formula & symmetry & case & experimental value & theory & computed direct band gap [eV] \\
\hline
WMoS$_{4}$ & Pmmn & isolated sheet, 3 ML & bulk WMoS4 (alloy, P63/mmc): smallest direct gap = 1.92 eV (80 K, reflectance) & PBE & 1.568 \\
Ta2O5 & Cmmm & (110) surface, 14.9 Å film & bulk Ta2O5 (Amm2): band gap = 4.0 eV (powder, diffuse reflectance) & HSE06@PBE & 4.706 \\
SnPbSTe & Cm & (010) surface, 6.6 Å film & - & HSE06 & 1.084 \\
BiSbSe$_{2}$Te & R-3m & - & BiSbSe2Te (tetradymite solid solution, R-3m): band gap = 0.3 eV (77 K, scanning tunneling spectroscopy) & HSE06 & 0.654 \\